Computed values

[PBE+D4] Cu2NI in C2: DOS within ~0.2 eV of E_F = 0.715 states/eV per atom, mean carrier speed at the Fermi energy = 3.222 10⁵ m/s
[revPBE] AuCuSn8 in C222, (100) surface, 10.0 Å film: work function φ = 3.99 eV
[PBE+D3] β-strontium disilicide (remark: doubtful: it includes the strain energy of another functional's geometry): enthalpy of formation = -0.39 eV/atom [observed: formation enthalpy -120.9 kJ/mol (298 K, Knudsen effusion mass spectrometry and weight loss)]
[MACE-MPA-0 (machine-learned potential)] normal spinel magnesium indate, neutral indium monovacancy, 28-atom supercell, elemental reference states: E_f = 7.50 eV